With HSEsol, we obtain for beryllonite (NaBePO4) (space group P21/c) a cell parameter a of 8.082 angstrom, a cell length b of 7.761 angstrom, a c-axis length of 16.247 angstrom and an interaxial angle β of 119.76 deg. With r2SCAN+rVV10, we obtain for LiBa₄Ga₅Se₁₂ (space group P4̄2₁c) a heat of formation of -1.4 eV atom⁻¹. With rVV10, we obtain for Nd2Zr2O7 (space group Fd-3m) (remark: without LO-TO splitting) a top zone-centre optical mode of 724 1/cm. Experimentally, Y3Al5O12 (Ia-3d) has a refractive index of 1.829 (garnet). With RPBE, we obtain for YAG (Y3Al5O12) (space group Ia-3d) (remark: of the electrons alone, at long wavelengths) an optical refractive index of 1.90 and a double refraction of 0.000. Measurements on BiVO4 (I41/a) find a = 5.147, c = 11.722 Å (tetragonal scheelite type). With BLYP, we obtain for tetragonal scheelite BiVO₄ a cell parameter a of 5.219 angstrom and a c-axis length of 11.952 angstrom. Experiment gives NdPO4 (P21/c) b = 6.956 Å (powder X-ray diffraction, on the paper's own axes). With AM05, we obtain for NdPO₄ (space group P2₁/c) a cell parameter a of 6.381 angstrom, a cell length b of 6.979 angstrom, a c-axis length of 8.121 angstrom and an interaxial angle β of 125.80 deg. As measured, InF3 (R-3c) has a band gap of 8.2 eV. With DD-r2SCANH with spin-orbit coupling, we obtain for InF₃ (space group R3̄c) (structure from r2SCAN relaxation) a calculated band-gap energy of 9.8 eV. Experiment gives ZrNi (Cmcm) a formation enthalpy of -101 kJ/mol (give or take 0.016, by direct synthesis calorimetry). Calculations on B33 ZrNi with LAK yield a heat of formation of -0.4 eV atom⁻¹. As measured, AgBiP2S6 (P-1) has a = 6.383, b = 7.144, c = 9.537 Å (single crystal, 298 K, single-crystal X-ray diffraction, on the paper's own axes). With RPBE, we obtain for AgBiP2S6 (space group P-1) (remark: it relaxed far from the starting structure) a cell parameter a of 6.810 angstrom, a cell length b of 9.430 angstrom, a c-axis length of 10.648 angstrom, a unit cell angle ∠(b, c) of 107.48 deg, an interaxial angle β of 84.75 deg and a unit-cell parameter γ of 98.14 deg. Experimentally, YOs2 (P63/mmc) has a formation enthalpy of -74.4 kJ/mol, or -0.257 eV/atom (powder, direct synthesis calorimetry at 1473 K). Calculations on hexagonal Laves phase YOs₂ with MS2 yield a heat of formation of -0.2 eV atom⁻¹. In the lab, MgAl2O4 (Fd-3m) shows a volume of 9.42 Å³/atom (diffraction). Calculations on MgAl₂O₄ spinel (space group Fd3̄m) with PBE+D3 yield a volume of 10 Å3/atom. As measured, PtSb2 (Pa-3) has a C11 of 260 GPa (pyrite, single crystal, 298 K, ultrasonic pulse-echo) and a C12 of 68 GPa (pyrite, single crystal, 298 K, ultrasonic pulse-echo). Calculations on geversite (PtSb₂) with RPBE yield an effective isotropic shear modulus μ of 52.7 GPa, an isotropic Young's modulus of 134 GPa, a Poisson coefficient ν in the isotropic approximation of 0.269, an elastic stiffness coefficient c11 of 196 GPa, an elastic stiffness coefficient c12 of 46.6 GPa and an elastic stiffness coefficient c13 of 46.6 GPa.